Computed values

When MnAl2O4 (Fd-3m) is measured, the formation enthalpy is -2100 kJ/mol (298 K). When MnAl2O4 spinel (Fd-3m) is calculated with r²SCAN+U, the formation enthalpy is -3.0 eV atom⁻¹. Experimentally, ZnF2 (P42/mnm) has a formation enthalpy of -764.4 kJ/mol, or -2.641 eV/atom (298 K, fluorine bomb calorimetry). We ran optB88-vdW on rutile-type zinc fluoride and found that its formation enthalpy is -2.5 eV atom⁻¹. We ran HSE06+D3 on yttrium tritelluride (Cmcm) and found that its formation enthalpy is -1.1 eV atom⁻¹. Experiment gives PbCrO4 (P21/c) a formation enthalpy of -926.8 kJ/mol, or -1.601 eV/atom (298 K, solution calorimetry by Dellien et al.). We ran r²SCAN on PbCrO4 (P21/c) and found that its formation enthalpy is -1.8 eV atom⁻¹. We ran LDA on Hf$_{3}$Si$_{2}$ (P4/mbm) and found that its formation enthalpy is -0.9 eV atom⁻¹. When filled skutterudite LaRu$_{4}$Sb$_{12}$ is calculated with LAK, the formation enthalpy is -0.4 eV atom⁻¹. As measured, GaP (F-43m) has a formation enthalpy of -102.5 kJ/mol, or -0.5312 eV/atom (zincblende, 300 K). When zinc-blende gallium phosphide is calculated with r²SCAN, the formation enthalpy is -0.5 eV atom⁻¹. We ran vdW-DF-cx on La3CuO2S3 (Pnma) and found that its formation enthalpy is -2.5 eV atom⁻¹. When Ba$_{3}$Gd$_{2}$P$_{4}$S$_{16}$ (Pbcn) is calculated with r²SCAN, the formation enthalpy is -1.4 eV atom⁻¹. In the lab, YCu (Pm-3m) shows a formation enthalpy of -39 kJ/mol. We ran r²SCAN on YCu (Pm-3m) and found that its formation enthalpy is -0.2 eV atom⁻¹. In experiments on NaB3O5 (P21/c), the formation enthalpy is -2299.1 kJ/mol (monoclinic, 298 K). We ran PBE+D3 on sodium triborate (P2$_{1}$/c) and found that its formation enthalpy is -2.4 eV atom⁻¹. In experiments on Tl2SeO4 (Pnma), the formation enthalpy is -151 kcal/mol (298 K). We ran RPBE on thallium selenate (Pnma) (remark: it relaxed far from the starting structure) and found that its formation enthalpy is -0.8 eV atom⁻¹. When BaHgSe$_{2}$ (Pmc2$_{1}$) is calculated with r²SCAN, the formation enthalpy is -1.4 eV atom⁻¹. Experimentally, PtAs2 (Pa-3) has a formation enthalpy of -175.7 kJ/mol (powder, 298 K, torsion effusion decomposition pressures). We ran OFR2 on pyrite-type platinum diarsenide and found that its formation enthalpy is -0.6 eV atom⁻¹. When BaTe4O9 (C2/c) is calculated with LDA, the formation enthalpy is -1.6 eV atom⁻¹. As measured, Ta2C (P-3m1) has a formation enthalpy of -200.4 kJ/mol (powder, 298 K, torsion-effusion CO equilibrium pressures at 1740-1900 K). We ran revPBE on α-tantalum hemicarbide (P-3m1) and found that its formation enthalpy is -0.6 eV atom⁻¹.